With r2SCAN+rVV10, we obtain for alpha-AlCe<sub>3</sub> a volume of 25.8 Å³/atom. Experiment gives it a volume of 29.27 Å³/atom (diffraction).
Calculations on BiAgP<sub>2</sub>S<sub>6</sub> (space group P-1) with HSE06+D3 yield a computed band gap of 1.96 eV. As measured, it has a band gap of 1.7 eV (powder, 295 K, diffuse reflectance).
Calculations on orthorhombic CuGeO3 (space group Pmma) (on the r2SCAN+U+rVV10 structure) with GGA-PBEsol (remark: on the structure from r²SCAN+U+rVV10) yield an electronic permittivity of 6.12. Experiment gives CuGeO3 (Pmma) an electronic permittivity of 3 (along y, axis labelled y in source).
With MS2, we obtain for BiCuOSe (space group P4/nmm) a computed least direct gap of 0.54 eV.
Calculations on LaSbS2Br2 (space group P21/c) with RPBE (remark: it relaxed far from the starting structure) yield a volume of 37.5 Å³/atom. In the lab, LaSbS2Br2 (P21/c) shows a volume of 28.48 Å³/atom (diffraction).
Calculations on half-Heusler BiPdLa with r2SCAN0 yield a computed least direct gap of 1.69 eV.
With r2SCAN+D4, we obtain for ThO<sub>2</sub> (space group Fm-3m) an isotropic shear modulus of 95.4 GPa, an isotropic Young's modulus of 247 GPa, an isotropic Poisson's ratio of 0.297, an elastic constant C11 of 375 GPa, an elastic constant C12 of 116 GPa and an elastic constant C13 of 116 GPa. In experiments on it, the shear modulus is 94.2 GPa (thorianite, fluorite type), the Young's modulus is 240 GPa (typical, dense ceramic), the Poisson's ratio is 0.29 (ceramic, 298 K, extrapolated to zero porosity), the C11 is 367 GPa (cubic, single crystal, 298 K) and the C12 is 106 GPa (cubic, single crystal, 298 K).
With r²SCAN, we obtain for CaF2 (space group Fm-3m) (on the r2SCAN+D4 structure) an electronic permittivity of 2.20. In the lab, it shows an electronic permittivity of 2.056 (at visible frequencies).